Computed values

crystal & symmetry & case & lab value & theory & result \\
\hline
SnSSe & Imma & neutral Se-on-S antisite, 24-atom cell & SnSSe (alloy, P-3m1): band gap = 1.59 eV (nanostructure, diffuse reflectance) & GGA-PBEsol & calculated widest gap near the Fermi level 0.231 eV; calculated gap between filled and empty levels 0.231 eV \\
AlBNP & P3m1 & - & - & PBE+D3(BJ) & calculated widest gap near the Fermi level 0.563 eV; calculated gap between filled and empty levels 0.563 eV \\
SiCO$_{4}$ & P2 & - & - & r2SCAN0 & calculated widest gap near the Fermi level 9.794 eV; calculated gap between filled and empty levels 9.794 eV \\
B-Ta$_{2}$O$_{5}$ & - & N-on-O substitution (NO) (site 2 of 3), doped with 5% nitrogen & undoped Ta2O5 (phase not stated): band gap = 4.0 eV & GGA-PBEsol & calculated widest gap near the Fermi level 2.159 eV; calculated gap between filled and empty levels 0.035 eV \\
Tl$_{3}$VSe$_{4}$ & I$\bar{4}$3m & P-on-Se substitution (P$_\text{Se}$), doped with 25% phosphorus & - & GGA-PBE & calculated widest gap near the Fermi level 1.035 eV; calculated gap between filled and empty levels 0.000 eV \\
La$_{2}$O$_{2}$Se & P$\bar{3}$m1 & neutral Se vacancy (VSe), 30-atom supercell & - & HSEsol & calculated widest gap near the Fermi level 2.357 eV; calculated gap between filled and empty levels 0.576 eV \\
ordered Si$_{0.5}$Ge$_{0.5}$ & R3m & - & Si0.5Ge0.5 (alloy, amorphous): optical gap = 1.45 eV (film, hydrogenated a-Si,Ge:H, about 50 at.% Ge, glow discharge, Tauc plot) & MS2 & calculated widest gap near the Fermi level 0.833 eV; calculated gap between filled and empty levels 0.833 eV \\
LaCuOSe & P4/nmm & - & band gap = 2.8 eV (powder, diffuse reflectance absorption edge) & GGA-PBE & calculated widest gap near the Fermi level 1.519 eV; calculated gap between filled and empty levels 1.519 eV \\
Sr$_{3}$HfTi$_{2}$O$_{9}$ & P$\bar{3}$m1 & Bi-on-Ti substitution (BiTi), site fraction 1/4 & - & HSE03 & calculated widest gap near the Fermi level 1.533 eV; calculated gap between filled and empty levels 0.671 eV; net spin moment of the cell 0.990 μB; largest spin moment on one atom 0.248 μB \\
pseudocubic CdIn$_{2}$Se$_{4}$ & - & Au-on-Cd substitution (AuCd), site fraction 1/4 & undoped CdIn2Se4 (α, P-42m): band gap = 1.55 eV (indirect, photoconductivity) & rSCAN & calculated widest gap near the Fermi level 0.867 eV; calculated gap between filled and empty levels 0.000 eV \\
ordered Ge$_{1.5}$Si$_{1.5}$N$_{4}$ & Pm & - & - & HSE & calculated widest gap near the Fermi level 4.909 eV; calculated gap between filled and empty levels 4.909 eV \\
ordered Ga$_{0.6}$Al$_{0.4}$N & Cm & - & Ga0.6Al0.4N (alloy, wurtzite, P63mc): band gap = 4.22 eV (film, 295 K, optical transmission) & HSE06@PBE & calculated widest gap near the Fermi level 3.893 eV; calculated gap between filled and empty levels 3.893 eV \\